Simulation summary

Crystal  Space group  Case  Theory  Result  measured
Be2CdHgSe4  I-4  -  DFT (PBEsol)  min. optical phonon freq. at Γ (imag. as negative) 45.77 1/cm; relative permittivity ε_r (electronic contribution, averaged over directions) 7.972; direction-averaged lattice contribution to the thermal conductivity at room temperature 3.420 W m-1 K-1; κ_L perpendicular to c at room temperature 3.671 W m-1 K-1; lattice thermal conductivity κ_L along c at room temperature 2.919 W m-1 K-1; average κ_L at room temperature (isotopically pure) 3.470 W m-1 K-1  -
CdNa₂SnTe₄  I4̄  -  AM05+U  harmonic mean of the directional hole effective masses 0.416 m_e  -
O₂Ti(B)  C2/m  -0.5% uniaxial strain along [010]  DFT (r2SCAN)  total (electronic + ionic) dielectric constant 29.1  unstrained TiO2 (rutile, P42/mnm): static permittivity 173 (single crystal, along the principal crystal axis)
V6PtZn  Pm-3  -  hybrid DFT (HSE06)  calculated band gap 0.00 eV  -
KCl2  I4/mmm  -  DFT (r2SCAN)  average volume per atom 32.4 Å³ per atom  -
Ga2Al3N5  R3m  -  SG4  calculated direct band gap 2.618 eV  Ga2Al3N5 (alloy, P63mc): band gap 5.0 eV (film, 10 K, band-edge photoluminescence peak)
BaMgZn₂  Fm3̄m  -  MACE-MPA-0 (machine-learned potential)  elastic tensor component C11 43.96 GPa; elastic tensor component C12 18.14 GPa; elastic tensor component C44 -3.59 GPa  -
Ag₃La₂Zn  Cm  -  DFT (r2SCAN)  average volume per atom 23.8 Å³ per atom  -
Cu₃KO₂  P2  -  N12  effective mass of electrons 1.02 m_e  -
O₂Se  Pmc2₁  +1% uniaxial strain along [010]  PET-OMAD-S+D3(BJ) (machine-learned potential)  average volume per atom 13.5 Å³ per atom  unstrained O2Se (P42/mbc): volume 14.58 Å³/atom (139 K, diffraction)
Cl₆GeHg  R3̄  -  optB88-vdW  average volume per atom 23.8 Å³ per atom  -
weberite-type La₃O₇Ta  -  -1% uniaxial strain along [100]  hybrid DFT (HSE06)  calculated band gap 5.03 eV  unstrained La3O7Ta (orthorhombic weberite, Cmcm): band gap 4.6 eV